{"compound": "K2NaBi", "space_group": "P63/mmc", "system": "-1% biaxial strain in the (0001) plane", "method": "HSE", "a [Å]": 5.669, "unit-cell parameter c [Å]": 11.28, "D_calc [g cm⁻³]": 3.281, "average nearest-neighbor distance ⟨dNN⟩ [Å]": 3.485, "minimum first-shell distance around K [Å]": 3.697, "maximum first-shell bond length around potassium [Å]": 3.806}
{"compound": "ZnSnP2", "space_group": "P-4m2", "system": "+1.6% biaxial strain in the (001) plane, other dimensions held", "measured": "unstrained ZnSnP2 (I-42d): band gap 1.45 eV (298 K)", "method": "HSE", "calculated smallest direct gap [eV]": 1.247}
{"compound": "tetragonal Ag-Zn-Al compound Ag2Zn5Al", "space_group": "I4/mmm", "method": "LDA", "mean density of states in a window of roughly ±0.2 eV centred on EF [states/eV per atom]": 0.320}
{"compound": "α-GeTe", "space_group": "R3m", "system": "at 1 GPa", "measured": "GeTe (distorted rock salt, R3m) at ambient pressure: band gap 0.6 eV", "method": "HSE", "calculated VBM–CBM gap [eV]": 0.69}